{"compound": "SnVHfS6", "space_group": "Cm", "method": "rVV10", "net magnetic moment μ [Bohr magnetons per atom]": 0.11}
{"compound": "CoCrV4(110) slab", "space_group": "P4/mmm", "system": "film thickness 6.1 Å", "method": "DFT (PBEsol)", "net magnetic moment μ [Bohr magnetons per atom]": 0.20}
{"compound": "Ni2PtRh2Co3", "space_group": "Cm", "method": "DFT (PBEsol)", "net magnetic moment μ [Bohr magnetons per atom]": 0.99}
{"compound": "α″-Fe8N", "method": "r2SCAN meta-GGA", "net magnetic moment μ [Bohr magnetons per atom]": 2.34, "measured": "saturation moment per atom 2.09 μB (α'')"}
{"compound": "VCo5", "space_group": "Cmmm", "system": "(100) surface, 8.7 Å film", "method": "SCAN+rVV10", "remark": "doubtful", "net magnetic moment μ [Bohr magnetons per atom]": 1.04}
{"compound": "Co5Pt4Mn", "space_group": "P4/m", "method": "DFT (PBEsol)", "net magnetic moment μ [Bohr magnetons per atom]": 1.33}
{"compound": "FeLa2O4", "space_group": "I4/mmm", "method": "HSE06 hybrid DFT", "remark": "doubtful: the run may have ended in a false, metastable or unconverged electronic or spin state", "net magnetic moment μ [Bohr magnetons per atom]": 0.29}
{"compound": "Co5Mo", "space_group": "P-62m", "method": "r²SCAN+rVV10", "remark": "doubtful", "net magnetic moment μ [Bohr magnetons per atom]": 1.09}
{"compound": "Co3Ge2(10-11) slab", "space_group": "R-3m", "system": "film thickness 4.2 Å", "method": "r2SCAN meta-GGA", "net magnetic moment μ [Bohr magnetons per atom]": 0.93}
{"compound": "BiUTe", "space_group": "P4/nmm", "method": "vdW-DF2", "net magnetic moment μ [Bohr magnetons per atom]": 0.91, "measured": "saturation moment per atom 0.7333 μB (single crystal, along c, 2 K, VSM magnetisation against field)"}
{"compound": "Mn2Pd4InBi", "space_group": "C2/m", "method": "DFT (PBEsol)", "net magnetic moment μ [Bohr magnetons per atom]": 1.08}
{"compound": "RuCo3", "space_group": "P-3m1", "system": "(10-10) surface, 11.1 Å film", "method": "DFT (PBEsol)", "net magnetic moment μ [Bohr magnetons per atom]": 1.19}